First-principles data

Task: estimate the r2SCAN+D3(BJ) result for In$_4$Ga$_2$PAs$_5$ (C2, no. 5) (under biaxial strain of +1.5% in the (001) plane).
Answer: calculated smallest direct gap 0.224 eV

Q: What does PBE+D3(BJ) give for CsTlCl$_3$ (Pm$\bar{3}$m, no. 221)?
A: The density of states within about 0.2 eV of the Fermi level is 0.207 states/eV per atom.

Measurements on unstrained TiO2 (anatase, I41/amd) find a band gap of 3.2 eV (bulk value).
Task: estimate the PBEsol result for anatase (TiO$_2$) (+1.5% shear deformation between [100] and [001]).
Answer: calculated band gap 2.1 eV

Q: What does PBE give for Zr2Fe3Ge (P63/mmc) (+3% uniaxial strain along [0001])?
A: The mean transverse strain is -0.592 %.

Q: What does PET-OMat-S+D3(BJ) (machine-learned potential) give for ordered AlP$_{0.2}$As$_{0.8}$ (I$\bar{4}$, no. 82) (under biaxial strain of -1.5% in the (001) plane)?
A: The lowest optical phonon at the zone centre (negative if imaginary) is 110.0 cm⁻¹.

In the lab, MgMn6Sn6 (P6/mmm) shows an ordered moment of 2.32 μB (powder, for Mn, 2 K, neutron diffraction).
Q: What does LDA give for MgMn6Sn6 (P6/mmm)?
A: The density of states within about 0.4 eV of the Fermi level is 0.671 states/eV per atom, the spin polarisation near the Fermi level is -22.75 % and the largest spin moment on one atom is 2.193 μB.

Q: What does MACE-MPA-0 (machine-learned potential) give for InGaS3 (R-3)?
A: The formation energy is -0.5 eV/atom.

Task: estimate the PBEsol result for Ta$_2$WRu (P4/mmm, no. 123) (+3% [110] uniaxial strain).
Answer: density of states within about 0.2 eV of the Fermi level 0.450 states/eV per atom, energy relative to the unstrained cell 11.93 meV/atom and uniaxial stress, positive in tension 8.013 GPa

Task: estimate the Tersoff (force field) result for ordered Si$_{0.5}$Ge$_{0.5}$ (Cm, no. 8) (under biaxial strain of +0.8% in the (001) plane).
Answer: volume 22 Å³/atom

Task: estimate the PBEsol result for InBPAs (Pm).
Answer: formation energy 0.1 eV/atom

Task: estimate the LAK result for HfTi$_6$C$_7$ (R$\bar{3}$m, no. 166) (at 12 GPa).
Answer: density of states within about 0.4 eV of the Fermi level 0.126 states/eV per atom

Q: What does PET-OMat-S (machine-learned potential) give for PbSnSTe (P4/mmm, no. 123)?
A: The elastic constant C44 is 11.21 GPa, the Poisson's ratio (Hill average) is 0.295, the longitudinal speed of sound in a polycrystal is 3.363 km/s, the transverse speed of sound in a polycrystal is 1.814 km/s and the elastic Debye temperature is 193.3 K.

Q: What does PET-MAD-S 1.6 (machine-learned potential) give for TaNb5Sb6 (Cm)?
A: The formation energy is -0.2 eV/atom.

Task: estimate the PBE result for B2 AuZn (Pm$\bar{3}$m, no. 221) (under biaxial strain of -1% in the (001) plane).
Answer: density of states within about 0.2 eV of the Fermi level 0.244 states/eV per atom, mean Fermi velocity 14.52 10⁵ m/s and mean in-plane stress, positive in tension 0.020 GPa

Task: estimate the LDA result for CoNiB (Fmmm, no. 69) (under biaxial strain of -3.6% in the (100) plane).
Answer: density of states within about 0.2 eV of the Fermi level 0.865 states/eV per atom, spin polarisation near the Fermi level -9.18 % and largest spin moment on one atom 0.302 μB

Task: estimate the PBEsol result for PbTiTa$_2$Se$_8$ (Cm, no. 8).
Answer: lattice constant a 18.62 Å, lattice constant b 4.992 Å, lattice constant c 6.897 Å, density 6.515 g/cm³, mean distance to the nearest neighbour 2.460 Å and β of the conventional cell 96.91 °